DFT results

[r2SCAN] Ga6FeY2 in Fm-3m, no. 225: magnetic moment per atom = 0.2 μ_B/atom
[BEEF-vdW] Zn3NiZr2, (10-10) film, ≈9-Å-thick layer with the outermost Zn substituted by Ag, indices in the ordered crystal's lattice basis: magnetic moment per atom = 0.2 μ_B/atom
[PBEsol+SOC] WCo2Pt in I-4m2: magnetic moment per atom = 0.4 μ_B/atom
[r2SCAN] Al3CoRhIr in P4mm, no. 99, (110) face, d_slab = 6.2 Å (remark: doubtful): magnetic moment per atom = 0.1 μ_B/atom
[r²SCAN-L] AlTiBr6 in R-3, no. 148: magnetic moment per atom = 0.1 μ_B/atom
[LDA] Co2AgCu in I4/mmm: magnetic moment per atom = 0.8 μ_B/atom
[HSE06] Ga2MnMg6, (10-10) film, ≈14-Å-thick layer with the outermost Ga substituted by Sn, indices in the ordered crystal's lattice basis: magnetic moment per atom = 0.5 μ_B/atom
[HSEsol] Co2TiSi, (110) film, approx. thickness 8 Å, Rh instead of the outermost Co (remark: doubtful): magnetic moment per atom = 0.3 μ_B/atom
[HSE12] potassium hexabromoosmate(IV) in C2/m, no. 12, (001) face, d_slab = 11.9 Å: magnetic moment per atom = 0.2 μ_B/atom
[HSE06] rocksalt manganese(II) sulfide: magnetic moment per atom = 2.5 μ_B/atom
[PBEsol] NaCl-type neptunium nitride, (001) face, d_slab = 14.4 Å: magnetic moment per atom = 1.5 μ_B/atom
[PBEsol] AlAu4Ti3 in I4/mmm, no. 139, (100) face, d_slab = 6.6 Å: magnetic moment per atom = 0.2 μ_B/atom
[AM05] NiPdCo4 in Amm2, no. 38, (110) face, d_slab = 6.4 Å: magnetic moment per atom = 1.3 μ_B/atom
[PBEsol] Fe4B3 in C2/c, no. 15: magnetic moment per atom = 0.9 μ_B/atom
[r2SCAN] Cu5Co2 in C2/m, no. 12, (001) face, d_slab = 7.6 Å: magnetic moment per atom = 0.6 μ_B/atom
[r2SCAN] Ni2MnSr3O9 in P-3m1, no. 164: magnetic moment per atom = 0.4 μ_B/atom
[LDA+U] NiCo2AgF8 in Cmmm, no. 65 (remark: not the ground state): magnetic moment per atom = 0.8 μ_B/atom
[LDA] FeTaSi in Pnma, no. 62, (100) face, d_slab = 12.2 Å (remark: doubtful: the result may owe much to the strain of another method's geometry): magnetic moment per atom = 0.1 μ_B/atom
[OFR2] Heusler FeCo2Ge in Fm-3m, no. 225: magnetic moment per atom = 1.5 μ_B/atom [measured: saturation moment per atom 1.427 μB (polycrystal, 1.8 K, VSM)]
[HSE06] Al3IrFe2 in P4/mmm, no. 123, (110) face, d_slab = 6.2 Å: magnetic moment per atom = 0.8 μ_B/atom
[HSE06] ZrHf2Mn2S8 in C2, no. 5: magnetic moment per atom = 0.8 μ_B/atom
[r2SCAN] Ni4Pt3Fe in Immm, no. 71, (010) face, d_slab = 5.6 Å: magnetic moment per atom = 1.0 μ_B/atom
[LDA] uranium dibismuthide in P4/nmm, no. 129, (100) face, d_slab = 8.8 Å (remark: not the ground state): magnetic moment per atom = 0.7 μ_B/atom
[PBEsol] Co3Ru in P-6m2, no. 187: magnetic moment per atom = 1.0 μ_B/atom